{"formula": "PtSnSe3", "sg": "C2/m", "xc": "MS0", "calculated energy band gap [eV]": 1.02}
{"formula": "CaSb2RuO6", "sg": "R3", "case": "-4.5% uniaxial strain along [0001], other dimensions held", "xc": "HSE06", "highest spin moment of any atom [μ_B]": 1.534}
{"formula": "Ga5Al2P3Sb4", "sg": "R3m", "xc": "PBEsol", "calculated energy band gap [eV]": 0.00}
{"formula": "Zn2Al2SiGeO8F2", "sg": "C2", "xc": "rev-vdW-DF2+U", "electron effective mass m* [m_0]": 0.38}
{"formula": "CdZn3Se2Te2", "sg": "R3m", "xc": "SevenNet-0 (machine-learned potential)", "formation energy [eV per atom]": -0.32}
{"formula": "CaNi2AlGa", "sg": "I-4m2", "xc": "RPA@r²SCAN", "formation energy [eV per atom]": -0.37}
{"formula": "Ti3NbC2N2", "sg": "R-3m", "xc": "r2SCAN", "V/N [Å^3/atom]": 10.1}
{"formula": "AlGa6As7", "sg": "R3m", "xc": "PBEsol", "electron effective mass m* [m_0]": 0.03}
{"formula": "CH6BF4N3", "sg": "R3m", "case": "at a pressure of 1 GPa", "xc": "HSE06+D3", "lowest zone-center optical phonon frequency (negative if imaginary) [cm⁻¹]": 65.88}
{"formula": "L12 TiAl3", "xc": "MN15-L", "density of electronic states g(E) within roughly 0.2 eV on either side of the Fermi level [states/eV per atom]": 0.538, "average electron speed at the Fermi level [10⁵ m/s]": 5.507}
{"formula": "Ag4SiCO6", "sg": "Pm", "xc": "WC", "density of electronic states g(E) within roughly 0.4 eV on either side of the Fermi level [states/eV per atom]": 0.122}
{"formula": "Hf2ZrCo", "sg": "Cmc21", "case": "-2.4% uniaxial strain along [100]", "xc": "r2SCAN", "density of electronic states g(E) within roughly 0.2 eV on either side of the Fermi level [states/eV per atom]": 1.101, "elastic strain energy [meV per atom]": 3.435, "σ (uniaxial, tension positive) [GPa]": -2.793}
{"formula": "CaH2F4", "sg": "Fddd", "xc": "r2SCAN", "formation energy [eV per atom]": -2.81}
{"formula": "Ti2NbAl", "sg": "P4/mmm", "xc": "r2SCAN", "V/N [Å^3/atom]": 16.9}
{"formula": "SrCa4O5", "sg": "C2/m", "xc": "MACE-MPA-0 (machine-learned potential)", "arithmetic mean of the Voigt and Reuss shear moduli [GPa]": 71.37, "isotropic Young's modulus in the Voigt–Reuss–Hill (VRH) scheme [GPa]": 173.8, "Voigt-Reuss-Hill Poisson ratio ν_VRH": 0.218, "vL (polycrystal) [km/s]": 7.333, "transverse elastic wave velocity in the polycrystal [km/s]": 4.406, "Debye temperature ΘD from the average sound velocity [K]": 590.8}
{"formula": "CdSnAs2", "sg": "Cm", "xc": "PET-MAD-S 1.6 (machine-learned potential)", "V/N [Å^3/atom]": 28.6}
{"formula": "RhPdIn2", "sg": "Pm-3m", "xc": "r2SCAN", "formation energy [eV per atom]": -0.52}
{"formula": "Y3ZrO", "sg": "Pm-3m", "xc": "MS-PBEl", "formation energy [eV per atom]": -1.05}
{"formula": "B8 BaO", "case": "at a pressure of 16 GPa", "measured": "BaO (Fm-3m) at ambient pressure: band gap 3.95 eV", "xc": "PBEsol", "calculated energy band gap [eV]": 2.14}
{"formula": "kesterite Cu2ZnGeS4", "measured": "band gap 1.85 eV (kesterite, direct)", "xc": "revM06", "calculated energy band gap [eV]": 3.63}
{"formula": "C28H26Sn2", "sg": "P-1", "xc": "HSE06+D3", "volumetric mass density [g/cm³]": 1.653, "average nearest-neighbor distance ⟨dNN⟩ [Å]": 1.186, "lattice constant a [Å]": 5.908, "unit-cell parameter b [Å]": 6.775, "lattice constant c [Å]": 16.81, "mean Sn-site bond distance (CN = 4) [Å]": 2.130}
{"formula": "CdGeTeO6", "sg": "P312", "xc": "TASK", "electron effective mass m* [m_0]": 0.34}
{"formula": "HfZr2Ru4Ge2Si2", "sg": "Immm", "xc": "PBEsol", "density of electronic states g(E) within roughly 0.4 eV on either side of the Fermi level [states/eV per atom]": 0.623, "arithmetic mean of the Voigt and Reuss shear moduli [GPa]": 85.27, "isotropic Young's modulus in the Voigt–Reuss–Hill (VRH) scheme [GPa]": 224.3, "Voigt-Reuss-Hill Poisson ratio ν_VRH": 0.315, "vL (polycrystal) [km/s]": 5.828, "transverse elastic wave velocity in the polycrystal [km/s]": 3.027}
{"formula": "Al4Nb3C6", "sg": "R-3m", "xc": "SevenNet-l3i5 (machine-learned potential)", "lowest zone-center optical phonon frequency (negative if imaginary) [cm⁻¹]": 84.67}